KBi2 (Fd-3m) by DFT-LDA => volume 34 Å³/atom
hexagonal CdYbLi (P-6m2), -4.5% strain applied along the [11-20] axis by r²SCAN => volume 25 Å³/atom
triclinic C9H9NO2 (P-1), (001) in-plane biaxial strain of -1.2% by rVV10 => volume 9 Å³/atom [experimental value: unstrained C9H9NO2 (P-1): volume 9.22 Å³/atom (150 K, diffraction)]
tetragonal CrGeAl2 (I4/mmm) by GGA-PBEsol => volume 14 Å³/atom
monoclinic C6H6N2O4S (Cc) by HSE06+D3 => volume 10 Å³/atom [experimental value: volume 10.65 Å³/atom (291 K, diffraction)]
CdGe2O5 (P-1) by r²SCAN => volume 11 Å³/atom
tetragonal Ag3PdSc4 (P4/mmm) by r²SCAN => volume 19 Å³/atom
FeB-type HfSi (Pnma) by MACE-MPA-0 (machine-learned potential) => volume 17 Å³/atom [experimental value: volume 16.97 Å³/atom (diffraction)]
rhombohedral Mn4V3Si (R-3m), +1% strain applied along the [1-100] axis by PET-OMat-S (machine-learned potential) => volume 12 Å³/atom
HfAgZn2 (Fm-3m) by N12 => volume 16 Å³/atom
tetragonal Pt8Rh (I4/mmm), +1.5% strain applied along the [001] axis by HSE => volume 15 Å³/atom
LaNi2Ge (Cmcm) by CHGNet 0.3.0 (machine-learned potential) => volume 18 Å³/atom